crystal  space group  system  method  remark  result  experiment
CeCoNiBi$_2$  P4/nmm  -  SevenNet-l3i5 (machine-learned potential)  -  heat of formation -0.23 eV/atom  -
In$_2$Ga$_5$As$_5$Sb$_2$  R3m  at 4 GPa  HSE  -  calculated lowest direct bandgap 0.445 eV  -
Pb$_4$Ga$_4$GeS$_{12}$  P-42$_1$c  +3.6% biaxial strain in the (001) plane  GGA-PBEsol  -  calculated E$_{gap}$ 2.25 eV  unstrained Pb4Ga4GeS12 (P-421c): band gap 2.35 eV (optical spectrum)
Ca2LaScCu2Se6  Pm  -  HSE  -  calculated E$_{gap}$ 1.36 eV  -
C$_4$H$_{20}$B$_4$Cl$_2$N$_2$O$_6$  P-1  at 1 GPa  HSE06+D3  -  lattice constant a 5.043 Å; lattice parameter b 8.538 Å; c 8.921 Å; crystallographic density D$_x$ 1.516 g/cm³; ⟨d$_{NN}$⟩ 1.150 Å; shortest Cl–X distance (X in the first shell) 2.049 Å  -
HfZr$_3$Sb$_2$P$_2$  P3m1  -  r²SCAN  -  mean atomic volume 21.1 Å³/atom  -
VAg$_5$  P2/m  -  r²SCAN  -  mean atomic volume 17.2 Å³/atom  -
CuCr2S4  C2/m  -  SCAN  not the ground state  magnetization M 0.38 Bohr magnetons per atom  CuCr2S4 (normal spinel, Fd-3m): saturation moment per atom 0.654 μB
TiSeO  P3$_1$  -  GGA-PBEsol  -  mean atomic volume 23.3 Å³/atom  -
Hf2NbVN4  P-1  P-1 order with 80% unlike pairs  mBEEF  doubtful: it includes the strain energy of another functional's geometry  heat of formation -1.48 eV/atom  -
SnSe  P6$_3$/mmc  -  r²SCAN  -  density of electronic states g(E) within roughly 0.2 eV on either side of the Fermi level 0.162 states/eV per atom; average v$_F$ 5.834 10⁵ m/s; ΔE relative to I4/mmm 59.14 meV atom⁻¹  -
AuIn8  I4/mmm  -  LDA (VWN)  -  density of electronic states g(E) within roughly 0.2 eV on either side of the Fermi level 0.440 states/eV per atom  -
KLuO2  P63/mmc  at 10 GPa  r²SCAN  -  mean atomic volume 14.0 Å³/atom  -
HfZrTiSe6  P312  +1.5% biaxial strain in the (0001) plane  rev-vdW-DF2  -  mean atomic volume 24.3 Å³/atom  -
IrCuHgGa  I-4m2  -  r²SCAN  -  mean atomic volume 15.2 Å³/atom  -
BeHg$_2$ZnTe$_4$  R3m  -  r²SCAN  -  CBM effective mass 0.06 mₑ  -
TaFeAgO$_6$  P312  on the lattice of TaRuAgO6  r²SCAN  -  density of electronic states g(E) within roughly 0.2 eV on either side of the Fermi level 0.362 states/eV per atom; spin polarization near the Fermi level 35.08 %; largest on-site spin moment 2.649 μ_B  -
CdHg3Te4  I-42m  +2% biaxial strain in the (100) plane  GGA-PBEsol  -  strain energy 3.054 meV atom⁻¹; average in-plane stress (σ$_{xx}$ + σ$_{yy}$)/2 (tensile > 0) 0.723 GPa  -
CrBiS$_2$  R-3m  -  GGA-PBEsol  -  heat of formation -0.55 eV/atom  -
FeCo$_3$Pt$_4$Ni$_6$  Pm  -  SevenNet-l3i5 (machine-learned potential)  -  mean atomic volume 12.6 Å³/atom  -
NaCl-type HgTe  -  -  HSE  -  density of electronic states g(E) within roughly 0.2 eV on either side of the Fermi level 0.479 states/eV per atom; average v$_F$ 8.924 10⁵ m/s  -
Sn$_3$PbO$_8$  Pm  +2% biaxial strain in the (001) plane, other dimensions held  SCAN+rVV10  -  median ħω of optical transitions 6.461 eV  -
Cs2PdBi2  Cmcm  -  revTPSS  doubtful: it includes the strain energy of another functional's geometry  heat of formation -0.38 eV/atom  -
ScTaCoZn  P4mm  -  PBEsol+DMFT  -  largest persistent d-electron local moment in the paramagnet 0.324 μ_B; largest instantaneous d-electron local moment 1.479 μ_B; quasiparticle mass enhancement 1/Z 1.251  -